PbCdTe2 (space group R-3m, #166); DFT (LDA); volume per atom: 29.5 Å³ per atom
TaSi3C2Ge2 (space group P3m1, #156); GFN1-xTB (tight binding); volume per atom: 16.4 Å³ per atom
fluorite-type cobalt disilicide, (001) biaxial strain, ε = -2%; GFN1-xTB (tight binding); volume per atom: 13.6 Å³ per atom [measured: unstrained CoSi2 (Fm-3m): volume = 12.87 Å³/atom (diffraction)]
CoNi2Cu (space group R3m), +1.2% uniaxial strain along [11-20]; EAM (force field); volume per atom: 11.2 Å³ per atom